Within PET-MAD-S 1.6 (machine-learned potential), ZrPdSi2 (Pmc21) is found to have a bulk modulus of 130 GPa.

IrRu7Ge2Si6 (Pm) was studied in PET-OMat-S (machine-learned potential), where its bulk modulus equals 208 GPa.

Within PET-MAD-S 1.6 (machine-learned potential), WMo2N3 (P-6m2) is found to have a bulk modulus of 307 GPa.

Within MACE-MPA-0 (machine-learned potential), Zr8Al2C3N3 (P-3m1) is found to have a bulk modulus of 170 GPa.

Within DFT (r2SCAN), B2 AuZn (Pm-3m) is found to have a bulk modulus of 136 GPa. As measured, AuZn (Pm-3m) has a bulk modulus of 131.5 GPa (single crystal, from measured elastic constants).

Ba4Co2P3Cl3 (C2/m) was studied in SevenNet-l3i5 (machine-learned potential), where its bulk modulus equals 32 GPa.

Fe4Co3Ni (Im-3m) was studied in DFT (PBE), where its bulk modulus equals 190 GPa.

TiSiO4 (F-43m) was studied in DFT (PBE), where its bulk modulus equals 112 GPa.

Be12Hf (I4/mmm) was studied in PET-OMat-S (machine-learned potential), where its bulk modulus equals 121 GPa.

LiPd7 (Fm-3m) was studied in GFN1-xTB (tight binding), where its bulk modulus equals 127 GPa.

wurtzite ZnTe (P63mc) was studied in PET-OMat-S (machine-learned potential), where its bulk modulus equals 41 GPa. In experiments on ZnTe (F-43m), the bulk modulus is 50.9 GPa.

Ag5CuSn2 (Pmm2) was studied in PW91, where its bulk modulus equals 85 GPa.